Crystal, Symmetry, experiment, Method, Calculated band gap [eV]
Cr4AlCoS8, "F-43m, cubic", -, DFT-r2SCAN, 0.70
InBiS, "Pnma, orthorhombic", -, r2SCAN+rVV10, 0.84
ZnLaCl5, "C2/c, monoclinic", -, DFT-HSE06, 5.95
PdS2O5, "Cmcm, orthorhombic", -, DFT-HSE06, 2.50
AuGd4LiO8, "Cmmm, orthorhombic", -, DFT-HSE06, 3.63
CsSF5, "P21/m, monoclinic", -, DFT-HSE06, 6.70
WCaSr2O6, "P21/c, monoclinic", "band gap 3.51 eV (double perovskite, powder, optical gap quoted from earlier work)", DFT-HSE06, 4.65
SnMgTl2O6, "R3, rhombohedral", -, DFT-r2SCAN, 1.04
C10H8Cl2N2O2, "Cc, monoclinic", -, DFT-HSE06, 4.38
Cs4RbK3H8, R-3m, -, DFT-HSE06, 3.41
IrNiNb, "P63/mmc, hexagonal", -, DFT-r2SCAN, 0.00
Ba3In2Sb4, Pnnm, -, DFT-HSE06, 0.47
UAc2Sr3N6, "C2/m, monoclinic", -, DFT-r2SCAN, 1.31
Pd8SbSe2, C2/m, -, DFT-r2SCAN, 0.00
C14H4Br10, "P-1, triclinic", -, DFT-HSE06, 3.47
ZrNp2Tl3S6, "C2/m, monoclinic", -, r2SCAN+rVV10, 0.00
Zn4Pt4Ba3, "I-43m, cubic", -, DFT-r2SCAN, 0.00
RuGe, "Pnma, orthorhombic", "RuGe (B20 cubic, P213): band gap 0.15 eV (ceramic, electrical resistivity)", DFT-HSE06, 0.00
La2FePdGe4, Amm2, -, DFT-r2SCAN, 0.00
La3MgC, C2/m, -, DFT-r2SCAN, 0.00
Mo2Rh5Pt, Amm2, -, DFT-r2SCAN, 0.00
Ra2NF, R-3m, -, DFT-HSE06, 1.70
Pt3Sr2Ba2, "C2/m, monoclinic", -, DFT-r2SCAN, 0.00
FeMn2I6, "C2/m, monoclinic", -, DFT-HSE06, 3.01
Zn2PdNi, "Fm-3m, cubic", -, DFT-r2SCAN, 0.00
CrInO3, "R-3, rhombohedral", -, DFT-HSE06, 3.49
TiKRbCl6, "P312, trigonal", -, DFT-HSE06, 3.68
PuCuKTeS2, "P21/m, monoclinic", -, r2SCAN+rVV10, 0.00
PtCoZr2, "Amm2, orthorhombic", -, DFT-r2SCAN, 0.00
C10H8O5, "P-1, triclinic", -, DFT-HSE06, 4.00
KCs3Te2O8, "P-3m1, trigonal", -, DFT-HSE06, 4.91
ScSr3As3, "Cmce, orthorhombic", -, DFT-HSE06, 1.93